{"compound": "CdZn5SSe5", "space_group": "Pm, #6", "method": "MACE-MPA-0+D3(BJ) (machine-learned potential)", "GH [GPa]": 23.83, "Young's modulus (Voigt–Reuss–Hill average) [GPa]": 63.42, "ν (Hill average)": 0.331, "isotropic aggregate VP [km s⁻¹]": 4.266, "transverse sound velocity vt of the polycrystalline aggregate [km s⁻¹]": 2.145, "Debye temperature from elastic wave velocities [K]": 251.3}
{"compound": "zirconium trialuminide", "space_group": "P4/mmm, #123", "method": "PET-OMAD-S (machine-learned potential)", "heat of formation [eV/atom]": -0.19, "observed": "Al3Zr (D023 tetragonal (tI16), I4/mmm): formation enthalpy -0.5348 eV/atom (298 K, solution calorimetry in liquid Al)"}
{"compound": "NbSiAs", "space_group": "P4/nmm, #129", "method": "hybrid DFT (HSE06)", "heat of formation [eV/atom]": -0.72}
{"compound": "Ba3Fe2PbO9", "space_group": "P-3m1, #164", "method": "DFT-PBEsol", "remark": "not the ground state", "unit-cell edge length a [Å]": 5.682, "c-axis length [Å]": 7.015, "density ρ [g cm⁻³]": 7.407, "average nearest-neighbor distance ⟨dNN⟩ [Å]": 2.104}
{"compound": "BaSr2Sb2", "space_group": "P-3m1, #164", "method": "hybrid DFT (HSE06)", "heat of formation [eV/atom]": -1.20}
{"compound": "CaGa2B2O7", "space_group": "R32, #155", "method": "DFT-PBEsol", "remark": "doubtful", "directionally averaged hole effective mass (harmonic mean) [m_e]": 6.854}
{"compound": "Mg3PtZn2", "space_group": "P4/mmm, #123", "method": "hybrid DFT (HSE06)", "heat of formation [eV/atom]": -0.39}
{"compound": "Zr6NiGa2", "space_group": "P-62m, #189", "system": "pressurized to 2 GPa", "method": "DFT-PBEsol", "minimum optical phonon frequency ω_min at the Γ point (imaginary modes negative) [cm^-1]": 107.9}
{"compound": "Ca2Mg2Au4AlGa", "space_group": "C222, #21", "system": "(010) plane strained biaxially by -1.5%", "method": "DFT (r2SCAN)", "total energy per atom referenced to zero strain [meV atom⁻¹]": 2.081, "average in-plane stress (tensile positive) [GPa]": -1.211}
{"compound": "RbBiTe2", "space_group": "R-3m", "method": "vdW-DF2", "directionally averaged hole effective mass (harmonic mean) [m_e]": 0.875}
{"compound": "Hf3SSe5", "space_group": "P31m, #157", "method": "HSE06+D3", "computed bandgap energy [eV]": 1.25}
{"compound": "Hf2PdSi2", "space_group": "Immm, #71", "system": "pressurized to 3 GPa", "method": "PET-OMat-S (machine-learned potential)", "mean atomic volume [Å3/atom]": 16.4}
{"compound": "In2S2Te", "space_group": "Immm", "method": "DFT-PBEsol", "mean atomic volume [Å3/atom]": 26.8}
{"compound": "Zn3PtSn8", "space_group": "Pm-3m, #221", "method": "DFT (LDA)", "heat of formation [eV/atom]": -0.05}
{"compound": "Ga3AlP2Sb2", "space_group": "R3m, #160", "system": "uniaxially strained by -2.4% along [11-20]", "method": "DFT-PBEsol", "mean atomic volume [Å3/atom]": 24.0}
{"compound": "Ba3La4O9", "space_group": "R32, #155", "method": "DFT (r2SCAN)", "remark": "without LO-TO splitting", "highest-frequency Γ mode without LO–TO splitting [cm^-1]": 593}
{"compound": "Sn2AsS", "space_group": "R-3m", "method": "hybrid DFT (HSE06)", "remark": "doubtful", "average Fermi velocity [10⁵ m/s]": 7.282}
{"compound": "NiCu3", "space_group": "C2/m", "method": "hybrid DFT (HSE06)", "remark": "doubtful", "spin polarisation of the electronic states near the Fermi level [%]": -22.19}
{"compound": "InGa2B2As5", "space_group": "R3m, #160", "system": "pressurized to 1.5 GPa", "method": "PET-OMat-S (machine-learned potential)", "mean atomic volume [Å3/atom]": 20.3}
{"compound": "Hf2TiSiC4", "space_group": "P3m1", "method": "mTASK", "directionally averaged hole effective mass (harmonic mean) [m_e]": 2.758}
{"compound": "CSi7", "space_group": "P-4m2", "method": "DFT-PBEsol", "electronic DOS in a window of about ±0.2 eV centered on the Fermi energy [states/eV per atom]": 0.059}
{"compound": "CoCN2", "space_group": "P63/mmc", "system": "-2% biaxial strain in the (0001) plane", "method": "PET-OMAD-S (machine-learned potential)", "remark": "without LO-TO splitting", "highest-frequency Γ mode without LO–TO splitting [cm^-1]": 1901}
{"compound": "Cu3Al", "space_group": "Imm2", "method": "DFT (LDA)", "electronic DOS in a window of about ±0.2 eV centered on the Fermi energy [states/eV per atom]": 0.288, "average Fermi velocity [10⁵ m/s]": 9.035}
{"compound": "RbHBrI", "space_group": "Pm, #6", "system": "same cell size and shape as CsHBrI", "method": "HSE06+BSE", "electron–hole binding energy of the lowest direct excitonic state [eV]": 0.936, "lowest dipole-allowed exciton energy [eV]": 3.603, "refractive index at 589 nm including excitonic effects": 1.949}